Computed values

formula  symmetry  functional  result  expt.
Rb$_{2}$PdAu$_{2}$(CN)$_{4}$  No. 15  r²SCANh  formation energy 0.01 eV per atom  -
LiMnF$_{4}$  No. 131  r²SCAN+U  formation energy -2.75 eV per atom  -
La$_{3}$Fe$_{2}$Ti$_{2}$O$_{12}$  No. 146  r2SCAN meta-GGA  volume 12.7 Å³ per atom  -
BaRuO$_{4}$  No. 9  r2SCAN meta-GGA  spin polarisation of a current along its best direction 0.0 %; largest altermagnetic splitting 0.00 eV; mean altermagnetic splitting 0.000 eV; lead of the best altermagnetic order over the best other -3.4 meV per magnetic atom  -
spinel CoFe$_{2}$O$_{4}$  -  r²SCAN+U  density 5.16 g/cm³; energy above competing phases 11 meV/atom  density 5.29 g/cm³ (spinel, X-ray density)
BaSrThHfO$_{6}$  No. 146  r2SCAN meta-GGA  calculated least direct gap 5.28 eV  -
C49 TiSi2  Cmcm  r2SCAN meta-GGA  bulk modulus 135 GPa  TiSi2 (Fddd): bulk modulus 148.9 GPa (single crystal, Hill average of Nakamura's measured elastic constants)
Ni2CoTeO6  R3  r2SCAN meta-GGA  net magnetic moment 0.00 μB per atom  -
PdIBr  Pmn21  HSEsol  net magnetic moment 0.00 μB per atom  -
Pt3Ga  P4/mbm  DFT (PBE)  formation energy -0.45 eV per atom  Pt3Ga (Pm-3m): formation enthalpy -165 kJ/mol (powder, direct synthesis calorimetry at 1373 K)
Hf$_{2}$Zr  No. 189  r2SCAN meta-GGA  calculated band gap 0.00 eV  -
KTa(PO$_{4}$)$_{2}$  No. 12  HSE06 hybrid DFT  calculated least direct gap 5.11 eV  -